Computed values

DFT (r2SCAN) predicts that Ga₄Bi₃Sb [P4̄3m] has a volume of 31.2 Å³ per atom.
hybrid DFT (HSE06) gives SrPtAgGe₂ [F222] a volume of 20.6 Å³ per atom.
OFR2 gives In₂CS [I4̄2d] a volume of 20.6 Å³ per atom.
MEAM (force field) gives Pt₇Ni₂ [P3̄1m] (+2.4% biaxial strain in the (11-20) plane) a volume of 14.5 Å³ per atom.
PET-OMAD-S (machine-learned potential) gives wurtzite aluminium nitride (-2% uniaxial strain along [0001]) a volume of 10.3 Å³ per atom. Experimentally, unstrained AlN (P63mc) has a volume of 10.43 Å³/atom (diffraction).
CHGNet 0.3.0 (machine-learned potential) gives Ni₄Au [R3̄m] (at 2 GPa) a volume of 12.5 Å³ per atom.
DFT-PBEsol gives tungsten hemicarbide [I4/mcm] a volume of 11.8 Å³ per atom.
PET-OMAD-S (machine-learned potential) predicts that CdHgTe₂ [I4̄2d] has a volume of 34.4 Å³ per atom.
hybrid DFT (HSE06) gives KC [Immm] a volume of 26.4 Å³ per atom. Measurements on KC (C2/m) find a volume of 32.07 Å³/atom (diffraction).
optPBE-vdW gives Cd₂ZnSeTe₂ [C222] a volume of 28.8 Å³ per atom.
mBEEF predicts that ZrNbAl₄ [P6/mmm] has a volume of 16.9 Å³ per atom.
DFT (LDA) gives AlGa3Te4 [Pm-3m] a volume of 24.0 Å³ per atom.
DFT (r2SCAN) gives wurtzite beryllium monoxide [P6₃mc] (+3.6% uniaxial strain along [1-100]) a volume of 7.0 Å³ per atom. As measured, unstrained BeO (P63mc) has a volume of 6.90 Å³/atom (diffraction).
r2SCAN+SOC predicts that Zr₂S [P3̄m1] has a volume of 20.3 Å³ per atom.
BEEF-vdW gives Sr₂ZnCuO₄ [Amm2] a volume of 14.4 Å³ per atom.
SCAN+rVV10 gives diphosphorus trisulfide [Pnma] a volume of 20.6 Å³ per atom.
r2SCAN+rVV10 predicts that Y3Ru2Au [P4/mmm] (+3% uniaxial strain along [100]) has a volume of 20.6 Å³ per atom.
PET-OMat-S (machine-learned potential) predicts that Rb₂KTcO₄ [I4̄] (at 2.5 GPa) has a volume of 19.5 Å³ per atom.
r2SCAN+D3(BJ) predicts that In₄Se₅S [Cm] (+2.4% uniaxial strain along [010]) has a volume of 25.7 Å³ per atom.
DFT (LDA) gives InB₄P₅ [Imm2] a volume of 13.3 Å³ per atom.
DFT (LDA) gives ScCoC₂ [Amm2] a volume of 9.9 Å³ per atom.
hybrid DFT (HSE06) predicts that LaAl [P2₁/m] has a volume of 30.0 Å³ per atom.
DFT-PBEsol gives Sr₂Hf₃O₈ [C2/m] (at 3 GPa) a volume of 14.6 Å³ per atom.
DFT-PBEsol gives Ba₂CdO₃ [Immm] a volume of 17.8 Å³ per atom.